First-principles data

crystal	symmetry	system	theory	remark	mean atomic volume [Å³ per atom]	measured
MgHf2Zr	P4mm	-	LAK	-	23.4	-
Hf2MoCu	P4/mmm	-	r2SCAN+SOC	-	17.5	-
MgCdGe2P4	I-4	-	LDA	-	21.5	-
Cd6TeS5	Cm	-	PBEsol+D3	-	24.1	-
BAl3N2As2	Cm	-	HSE06	-	13.9	-
PtAg4Sn	C2/m	-	r2SCAN	-	17.7	-
PbMg3SeTe3	Pmm2	-	AM05	-	35.0	-
KLiSO4	F-43m	-	MACE-MPA-0 (machine-learned potential)	-	16.7	KLiSO4 (P63): volume = 14.12 Å³/atom (diffraction)
Zr3Ir6Fe2Co	C2/m	-	r2SCAN	doubtful: the cell isn't fully relaxed	15.4	-
cubic antiperovskite Mg3NSb	-	P = 15 GPa	PBEsol	-	14.3	-
6H-SiC	P63mc	-	LDA+SOC	-	10.2	volume = 10.36 Å³/atom (6-layer polytype, diffraction)
Te2Se	R3m	-	r2SCAN+D3(BJ)	-	30.8	-
YRhNi2	C2/m	-	HSE12	doubtful: it relaxed to a cell whose proportions differ from the given one's by over 8%	15.6	-
Sr2ZnO2Br2	C2/m	-	r2SCAN+D3(BJ)-ATM	-	21.6	-
Zr6PtCu	Pm-3	-	r2SCAN	-	20.1	-
AlB2N3	Imm2	+2% biaxial strain in the (010) plane	PBEsol	-	7.5	-
InBPSb	P21/m	-	LDA	-	20.1	-
BaSr2Ca3Si2Cl4	C2	-	PET-OMat-S (machine-learned potential)	-	30.6	-
CeCuAl3	Fmm2	-	HISS	doubtful	19.2	-
Y2GaSb4	P-4m2	-	HSE06	-	27.0	-
IrCu2Al	P2/m	-	r2SCAN+SOC	-	12.8	-
Ca2Co3Au	R-3m	-	r2SCAN	-	17.1	-
Rb4GaI5	I4	-	r2SCAN	-	48.2	-
SrAgZn2Sn	Imm2	-	HSE06	-	23.2	-